Calculated properties

compound & space group & system & method & remark & result & experiment \\
\hline
TaPtSe₄ (tantalum platinum selenide) & P2/m & constrained to the TaPtS₄ lattice & rev-vdW-DF2 & - & density of states within about 0.2 eV of the Fermi energy 0.616 states/eV per atom & - \\
ordered RuCl₁.₅Br₁.₅ & Amm2 & - & rev-vdW-DF2 & - & density of states within about 0.2 eV of the Fermi energy 0.721 states/eV per atom & - \\
TiMoTe4 & P-6m2 & +4.5% shear strain between [11-20] and [0001] & LDA & - & density of states within about 0.2 eV of the Fermi energy 0.360 states/eV per atom; elastic strain energy 2.882 meV per atom; τ_shear 0.761 GPa & - \\
ordered Ta₀.₂₅Nb₀.₇₅P & Pmm2 & - & PBE & doubtful & density of states within about 0.2 eV of the Fermi energy 0.114 states/eV per atom & - \\
L11 CoPt & - & - & LDA & - & density of states within about 0.2 eV of the Fermi energy 1.064 states/eV per atom; mean Fermi speed 3.952 10⁵ m/s; spin polarization near the Fermi level -61.33 %; maximum local spin moment 1.819 μB & CoPt (P4/mmm): ordered moment 1.7 μB (for Co, on a powder) \\
TiNb₃Al₂C₂ (titanium niobium aluminum carbide) & P3m1 & under biaxial strain of +2.4% in the (0001) plane & PBEsol & - & density of states within about 0.2 eV of the Fermi energy 0.438 states/eV per atom; avg. in-plane stress (+ = tension) 7.299 GPa & - \\
CaCuNiP2 & I-4m2 & on the lattice of CaAgNiP2 & PBE & - & density of states within about 0.2 eV of the Fermi energy 0.302 states/eV per atom & - \\
HfNbN₂ (hafnium niobium nitride) & C2/m & - & PBEsol & - & density of states within about 0.2 eV of the Fermi energy 0.242 states/eV per atom & - \\
AgCuNiSn intermetallic & Pmm2 & - & PBE & - & density of states within about 0.2 eV of the Fermi energy 0.405 states/eV per atom & - \\
CsCl-type ScRu & - & - & PBEsol & - & density of states within about 0.2 eV of the Fermi energy 0.922 states/eV per atom; mean Fermi speed 5.160 10⁵ m/s & - \\
TiNbCN & P3m1 & on the lattice of TiMoCN & rSCAN & - & density of states within about 0.2 eV of the Fermi energy 0.501 states/eV per atom & - \\
MoP (molybdenum phosphide) & P6₃/mmc & +3% (101̄0) biaxial strain, out-of-plane dimension fixed & LDA & - & density of states within about 0.2 eV of the Fermi energy 0.469 states/eV per atom & - \\
NaCl-type LaS & - & +2% (001) biaxial strain, out-of-plane dimension fixed & PBE & - & density of states within about 0.2 eV of the Fermi energy 0.623 states/eV per atom; mean Fermi speed 6.434 10⁵ m/s; elastic strain energy 12.57 meV per atom; avg. in-plane stress (+ = tension) 3.811 GPa & - \\
Ba2TiTaO6 & P4/mmm & - & PBE & doubtful & density of states within about 0.2 eV of the Fermi energy 0.233 states/eV per atom & - \\
TaO₂ (tantalum oxide) & P4₂/mnm & constrained to the HfO₂ lattice & PBE & - & density of states within about 0.2 eV of the Fermi energy 0.688 states/eV per atom & - \\
P1 S1 Te2 Y2 & P3̄m1 & - & r²SCAN & - & density of states within about 0.2 eV of the Fermi energy 0.911 states/eV per atom & - \\
FeCo2Ni4Au & Pmm2 & - & PBEsol & - & density of states within about 0.2 eV of the Fermi energy 1.018 states/eV per atom; spin polarization near the Fermi level -68.43 %; maximum local spin moment 2.666 μB & - \\
C15 ZrMo₂ & - & uniaxially strained by +0.8% along [110] & PBEsol & - & density of states within about 0.2 eV of the Fermi energy 0.546 states/eV per atom; elastic strain energy 0.598 meV per atom; stress along the uniaxial loading direction (positive for tension) 1.393 GPa & - \\
Nb₄Se₃ (niobium selenide) & R3̄m & constrained to the Bi₄Se₃ lattice & r²SCAN & - & density of states within about 0.2 eV of the Fermi energy 0.457 states/eV per atom & - \\
Li₂TlPb intermetallic & Fm3̄m & constrained to the Li₂CdPb lattice & PBE & doubtful & density of states within about 0.2 eV of the Fermi energy 0.413 states/eV per atom; mean Fermi speed 10.80 10⁵ m/s & - \\
hcp Rb & P6₃/mmc & - & PBE & - & density of states within about 0.2 eV of the Fermi energy 0.885 states/eV per atom; polycrystalline shear modulus in the Voigt-Reuss-Hill approximation 1.05 GPa; Young's modulus E in the Hill approximation 2.81 GPa; C11 4.57 GPa; C12 2.57 GPa; C13 1.47 GPa & Rb (bcc, Im-3m): shear modulus 0.91 GPa (298 K, annealed), Young's modulus 2.35 GPa \\
delta2-MoN & - & uniaxially strained by +1.5% along [11̄00] & PBEsol & - & density of states within about 0.2 eV of the Fermi energy 0.468 states/eV per atom; mean Fermi speed 6.909 10⁵ m/s; elastic strain energy 3.228 meV per atom; stress along the uniaxial loading direction (positive for tension) 7.101 GPa & - \\
B1 Ga1 Sb2 & R3m & constrained to the InBSb₂ lattice & LDA & - & density of states within about 0.2 eV of the Fermi energy 0.085 states/eV per atom & - \\
rock-salt InSb & Fm3̄m & uniaxially strained by -1% along [111] & PW91 & doubtful: the k-mesh, or the interpolation on it, may be too coarse & density of states within about 0.2 eV of the Fermi energy 0.616 states/eV per atom; mean Fermi speed 9.987 10⁵ m/s & - \\